Simulation summary

* Cd7ZnS6Se2 [P3m1]: SevenNet-0 (machine-learned potential) volume 26.4 Å3/atom
* Cd₃MgSe₃Te [Pmm2, no. 25], -0.5% biaxial strain in the (001) plane: SOGGA DOS near EF (about ±0.2 eV) 0.194 states/eV per atom, strain energy per atom 0.500 meV per atom, average in-plane stress (tensile positive) -0.583 GPa
* AgVO₃ (silver metavanadate) [C2/m, no. 12], on the lattice of AgTaO3: PBEsol+DMFT largest persistent d-electron local moment in the paramagnet 0.000 μ_B, largest equal-time local magnetic moment of any d shell 1.491 μ_B
* NaIn2I3 [Immm]: GGA-PBEsol hole effective mass mh* harmonically averaged over directions 0.411 m₀, VRH shear modulus G 6.37 GPa, Hill Young's modulus EH 17.05 GPa, Poisson's ratio νH in the Hill approximation 0.338, longitudinal sound velocity vl (polycrystalline) 2.361 km s⁻¹
* M-europium orthotantalate: GGA-PBEsol formation energy from the elements -3.08 eV atom⁻¹
* Sr2CaNBi [P4/mmm]: GGA-PBEsol θD from elastic constants 304.0 K
* TaS₂ (tantalum disulfide) [R3̄m, no. 166], +1.2% uniaxial strain along [11-20]: r²SCAN+D3(BJ) volume 19.7 Å3/atom [experimental value: unstrained TaS2 (Fmm2): volume = 35.06 Å³/atom (diffraction)]
* YGe₂ [I4₁/amd, no. 141], +1% biaxial strain in the (001) plane: DFT-LDA calculated energy band gap 0.00 eV [experimental value: unstrained YGe2 (Cc (tetragonal), I41/amd): band gap = 0 eV (a metal, no gap)]
* SiCl4 [I-43m], at 1.5 GPa: HSE06+D3 calculated energy band gap 7.20 eV
* Zn₃Ni₂Ta₂ [C2/m, no. 12]: r²SCAN crystallographic density Dx 11.52 g/cm³, ⟨dNN⟩ 2.430 angstrom, lattice parameter a 8.789 angstrom, lattice parameter b 3.921 angstrom, unit cell dimension c 6.096 angstrom, β (conventional cell) 112.1 degrees
* TiUCsTe₅ [Pmma, no. 51], +0.8% biaxial strain in the (001) plane: r²SCAN DOS near EF (about ±0.4 eV) 0.528 states/eV per atom, spin polarization near EF 44.42 %, maximum atom-resolved spin moment 2.268 μ_B, average in-plane stress (tensile positive) 0.392 GPa
* In₄ScY₃O₁₂ [Pm, no. 6]: rev-vdW-DF2 CBM effective mass 0.40 m₀
* ZnPb₄SeTe₄ [I4/mmm, no. 139]: SevenNet-l3i5 (machine-learned potential) VRH shear modulus G 14.50 GPa, Hill Young's modulus EH 36.40 GPa, elastic stiffness coefficient c11 52.70 GPa, elastic stiffness coefficient c12 30.52 GPa, elastic stiffness coefficient c13 -1.52 GPa, elastic stiffness coefficient c33 64.20 GPa
* C₁₆H₈N₂ [P1̄, no. 2]: TASK hole effective mass mh* harmonically averaged over directions 3.266 m₀
* MgCd3Zn2S6 [P3m1], -2% biaxial strain in the (11-20) plane: r²SCAN volume 22.6 Å3/atom
* BaSr4Ca4 [I4/mmm]: HSE12s DOS near EF (about ±0.2 eV) 1.051 states/eV per atom
* CsIBr [C2/m, no. 12], C2/m order with 100% unlike pairs: r²SCAN (remark: doubtful) CBM effective mass 5.00 m₀
* anatase titanium dioxide, -1.5% uniaxial strain along [100]: HSE06+BSE lowest direct exciton binding energy 0.371 eV, excitation energy of the lowest-lying bright excitonic state 3.713 eV, absorption edge at α = 10 μm⁻¹ 3.567 eV, power reflection coefficient at 589 nm 19.08 %, refractive index at a wavelength of 589 nm 2.551 [experimental value: TiO2 (I41/amd): exciton binding = 0.18 eV (for the direct exciton, relative to the direct gap, at 20 K, by photoemission and ellipsometry, on an n-doped single crystal); unstrained TiO2 (anatase, I41/amd): refractive index = 2.52 (powder, pigment)]
* V₈N [P4₂/mnm, no. 136]: GGA-PBEsol bulk modulus B0 218 GPa
* W₂TaB₄ [Immm, no. 71], +3.38% shear strain between [100] and [010]: EV93 (remark: doubtful: the differences between the cells may be largely numerical noise or rounding) power reflection coefficient at 589 nm 67.95 %, refractive index at a wavelength of 589 nm 2.756, extinction coefficient κ (λ = 589 nm) 4.505, refractive index at a wavelength of 193 nm 2.207, extinction coefficient κ (λ = 193 nm) 2.249
* Fe3Co4Pt3 [P3m1]: r²SCAN net spin moment 1.68 μB per atom
* C8H12O4 [P-1], at 4 GPa: TASK (remark: doubtful) hole effective mass mh* harmonically averaged over directions 2.070 m₀
* Ni₄Ir₃ [Imm2, no. 44]: SevenNet-0 (machine-learned potential) (remark: without LO-TO splitting) maximum zone-center phonon frequency (no LO-TO splitting) 241 cm⁻¹
* Al₄GaBP₆ [Cm, no. 8], +1% uniaxial strain along [010]: GGA-PBEsol hole effective mass mh* harmonically averaged over directions 0.374 m₀, strain energy per atom 0.763 meV per atom, uniaxial stress (tension positive) 1.321 GPa